First-principles data

Ga2InAlAs4 (space group No. 6); PBEsol; theoretical density: 5.018 g/cm³; mean nearest-neighbour (NN) spacing: 2.470 Å; cell length a: 6.711 Å; unit-cell parameter b: 4.070 Å; c-axis lattice parameter: 7.039 Å; interaxial angle β in the conventional cell: 90.05 deg
(110) TiCrN2 surface (space group No. 123), 6.2 Å thick; PBEsol; work function φ: 3.5 eV
Cu2Co (space group No. 12); PBEsol; average volume per atom: 11 Å³/atom
(100) ordered Sc0.6In0.4N surface (space group No. 12), 14.0 Å thick; PBEsol; ionisation energy: 3.8 eV
WC-type tungsten mononitride, manganese replacing tungsten, 1 out of 18; HSE03; total magnetization of the cell: 3.805 μ_B; maximum local spin moment: 3.891 μ_B
Al2CoRh (space group No. 123), neutral rhodium vacancy, 32-atom host supercell; rSCAN; D(E) averaged from about 0.4 eV below to about 0.4 eV above EF: 0.315 states/eV per atom; degree of spin polarisation around EF: 27.14 %; total magnetization of the cell: 3.297 μ_B; maximum local spin moment: 0.705 μ_B
Zn3Li (space group No. 194); r2SCAN; enthalpy of formation: -0.2 eV atom⁻¹
(010) Si5C3 surface (space group No. 8), 4.8 Å thick; PBEsol; work function φ: 4.7 eV
W2Co2BP (space group Pmn21); PW91; calculated bandgap energy: 0.0 eV
SnZrS2Se2 (space group No. 10), chlorine replacing selenium, +3% biaxial strain in the (100) plane (indexed on the ordered cell), 12.5% Cl doping; PBE+D3(BJ); cell length a: 5.869 Å; unit-cell parameter b: 3.808 Å; c-axis lattice parameter: 6.676 Å; average distance from the dopant site to its 3 nearest neighbors: 2.819 Å; atomic volume change ΔΩ/Ω0: 2.000 %
Sn2VNbO8 (space group No. 71); r2SCAN; calculated bandgap energy: 0.5 eV
Fe14NiCoN4 (space group No. 139); PET-OMat-S (machine-learned potential); bulk modulus B0: 140 GPa
WNbS4 (space group No. 187), neutral tungsten vacancy, 24-atom host supercell; PBE+D3(BJ); mean outward relaxation of the nearest neighbours around the defect: 0.037 Å; largest displacement of a host atom: 0.083 Å
NaBa3N (space group P63/mmc); PBEsol; cell length a: 8.348 Å; c-axis lattice parameter: 6.829 Å; theoretical density: 3.618 g/cm³; mean nearest-neighbour (NN) spacing: 2.991 Å; shortest interatomic contact: 2.692 Å [experimental value: a = 8.441 Å]
(100) CrNbN surface (space group No. 129), 7.5 Å thick; PBEsol (remark: doubtful: the cells may be in different spin or electronic states, so their differences needn't come from the stated change); surface energy: 3.4 J/m2
TiPtSi2 (space group Pmn21); PBE; D(E) averaged from about 0.2 eV below to about 0.2 eV above EF: 0.423 states/eV per atom